Computed values

When C10H6Te2 [P-1] is calculated with HSE06+D3, the theoretical direct gap E_g,dir is 2.913 eV and the reciprocal of the direction-averaged inverse hole effective mass is 2.135 m_0.
When AuBr3 [P2_1/c] (in the AuCl3 lattice) is calculated with rev-vdW-DF2, the theoretical direct gap E_g,dir is 0.367 eV.
When Ca2AgCuS2F2 [P-4m2] (on the lattice of Sr2AgCuS2F2) is calculated with DFT (PBEsol), the theoretical direct gap E_g,dir is 0.901 eV.
We ran mBEEF on Cl [I-43m] and found that its theoretical direct gap E_g,dir is 2.776 eV.
When Nb2MoO8 [Cmm2] (-3.6% uniaxial strain along [010], other dimensions held) is calculated with hybrid DFT (HSE06), the theoretical direct gap E_g,dir is 3.235 eV, the E_strain is 22.71 meV per atom and the uniaxial stress (+ tensile, − compressive) is -14.27 GPa.
When AuCuS [Cmcm] is calculated with DFT (r2SCAN) (remark: doubtful: the gap is so narrow that the bands may be crossed or inverted), the theoretical direct gap E_g,dir is 0.507 eV.
When C12H4N4S3 [Pna2_1] (pressure: 4.5 GPa) is calculated with DD-r2SCANH, the theoretical direct gap E_g,dir is 2.101 eV.
When C6H6BrN [P2_1/m] (pressure: 3 GPa) is calculated with r2SCAN+rVV10, the theoretical direct gap E_g,dir is 3.872 eV.
When Mo2VReTe8 [Imm2] is calculated with hybrid DFT (HSE06), the theoretical direct gap E_g,dir is 1.130 eV.
When SrGeBr6 [Fm-3m] is calculated with DFT (PBEsol), the theoretical direct gap E_g,dir is 0.193 eV.
We ran DD-r2SCANH on MgSiN2 [Cm] (on the lattice of MgGeN2) and found that its theoretical direct gap E_g,dir is 4.217 eV. Experiment gives MgSiN2 (Pna21) a smallest direct gap of 6.35 eV (film, optical transmittance).
We ran optB88-vdW on Si2H12B2N2 [P2_1/c] and found that its theoretical direct gap E_g,dir is 4.195 eV.